GGA-PBE run on monoclinic In₂B₃Al₃N₈ [Pm, monoclinic] finished: V/N = 10.0 Å³ per atom
DFT-LDA run on trigonal InAl₄BN₆ [P3m1, trigonal] finished: V/N = 10.3 Å³ per atom
GGA-PBE run on Pt2GeSi [P21/m], -1.5% biaxial strain in the (010) plane finished: V/N = 16.0 Å³ per atom
DFT-LDA run on TaWS4 [P-6m2] finished: V/N = 17.6 Å³ per atom
MACE-MPA-0+D3(BJ) (machine-learned potential) run on WMo3S7Te [P3m1], +2% biaxial strain in the (0001) plane finished: V/N = 19.0 Å³ per atom
GFN1-xTB (tight binding) run on SnPt3SSe7 [P3m1], +2.4% biaxial strain in the (0001) plane finished: V/N = 18.9 Å³ per atom
CHGNet 0.3.0 (machine-learned potential) run on trigonal Cd₂AsCl [P3m1, trigonal], -2.4% biaxial strain in the (0001) plane finished: V/N = 31.0 Å³ per atom
PBE+D3(BJ) run on cubic CsI [Fm3̄m, cubic], +1.5% biaxial strain in the (001) plane finished: V/N = 59.1 Å³ per atom [experiment: unstrained CsI (Pm-3m): volume = 47.62 Å³/atom (diffraction)]
rev-vdW-DF2 run on tetragonal PbSnSe₂ [P4mm, tetragonal] finished: V/N = 28.0 Å³ per atom
GGA-PBEsol run on V2Re3CoGa2 [R3m] finished: V/N = 13.3 Å³ per atom
SevenNet-0 (machine-learned potential) run on rhombohedral C [R3̄, rhombohedral] (remark: doubtful) finished: V/N = 5.6 Å³ per atom [experiment: C (Fd-3m): volume = 5.67 Å³/atom (323 K, diffraction)]
MACE-MPA-0 (machine-learned potential) run on cubic Ba₂ZrSnO₆ [Fm3̄m, cubic], at 6 GPa finished: V/N = 14.4 Å³ per atom